| Formula | Symmetry | System | Method | Calculated lowest direct band-gap energy E_dir [eV] | observed |
|---|---|---|---|---|---|
| Cd2AsI | R3m, no. 160 | - | PBE0 | 1.077 | - |
| In2PAs | P-4m2 | - | HSE06@PBE | 0.768 | - |
| InY3Al2N6 | P3m1, no. 156 | - | HSE06 hybrid DFT | 2.202 | - |
| ordered Al0.75Ga0.25N | Pm-3m, no. 221 | under 8 GPa pressure | GW (G0W0 from PBE) | 3.787 | Al0.75Ga0.25N (alloy, wurtzite, P63mc): band gap 5.25 eV (film, 300 K, deep-UV photoluminescence) |
| HfSi2N4 | Cc | - | optB88-vdW | 2.124 | - |
| Nb2O5 | Pmmn, no. 59 | - | r2SCANh | 4.033 | Nb2O5 (orthorhombic T-phase, Pbam): band gap 3.42 eV (powder, UV-vis spectroscopy) |
| cubic perovskite NaTaO3 | - | under biaxial strain of +3% in the (001) plane | GW (G0W0 from PBE) | 4.162 | unstrained NaTaO3 (orthorhombic, Pnma): band gap 4.1 eV (direct) |
| β-InGaO3 | - | under biaxial strain of +1.6% in the (001) plane | DFT-LDA | 1.282 | unstrained InGaO3 (β-Ga2O3 type, C2/m): band gap 3.3 eV (approximate) |